Computed values

r²SCAN+U predicts that Mn3O8 (P-3) has a density of 3.34 g/cm³, an energy above competing phases of 371 meV/atom and a states at Fermi level of 0.15 per eV per atom.
r2SCAN meta-GGA gives Y2Ni2Ir2P3 (I-4m2) a density of 9.04 g/cm³, an energy above competing phases of -31 meV/atom, a cohesive energy of 5.80 eV/atom and a states at Fermi level of 0.41 per eV per atom.
r2SCAN meta-GGA gives HfCrGe (I4/mmm) a volume of 16.8 Å³/atom.
PBE linear response predicts that Fe2IrSi (P4/nmm) (transition: Curie) has a Curie-Weiss temperature by linear response of 1418 K, a magnon bandwidth by linear response of 855 meV and a spin-wave stiffness by linear response of 475 meV Å².
r²SCAN+rVV10 predicts that BaAgAuTe2 (Pnma) has a computed least direct gap of 0.73 eV.
HSE06 hybrid DFT predicts that TlAlCrF7 (Cmcm) has a computed band gap of 5.04 eV.
r2SCAN meta-GGA gives MgAu3 (Pm-3m) a density of 14.77 g/cm³, a cohesive energy of 3.39 eV/atom and a states at Fermi level of 0.292 per eV per atom.
r²SCAN+rVV10 predicts that TiVO4 (P21) has a net magnetic moment of 0.17 μB/atom.
HSE06 hybrid DFT gives NaTbO2 (C2) (remark: 4f levels left out) a computed least direct gap of 5.64 eV.
HSE06 hybrid DFT predicts that KB5O7(OH)2 (P21/c) has a computed band gap of 8.01 eV.
r2SCAN meta-GGA gives NaNbB2O6 (C2/c) a volume of 9.4 Å³/atom.
r2SCAN meta-GGA predicts that Ca2RhNbO6 (P2_1/c) has a formation energy of -2.65 eV/atom.
DFT (PBE) predicts that ZrIn3 (I4/mmm) has a density of 7.91 g/cm³, an energy above competing phases of -3 meV/atom, a cohesive energy of 3.51 eV/atom and a states at Fermi level of 0.36 per eV per atom.
r²SCAN+rVV10 predicts that Li2AgSb (F-43m) has a volume of 17.9 Å³/atom. Experiment gives Li2AgSb (F-43m) a volume of 17.83 Å³/atom (diffraction).
r²SCAN+U gives molybdenum pentoxide (C2/m) a computed least direct gap of 2.51 eV.
HSE06 hybrid DFT gives RbZn2(BO3)F2 (R32) a computed band gap of 5.66 eV.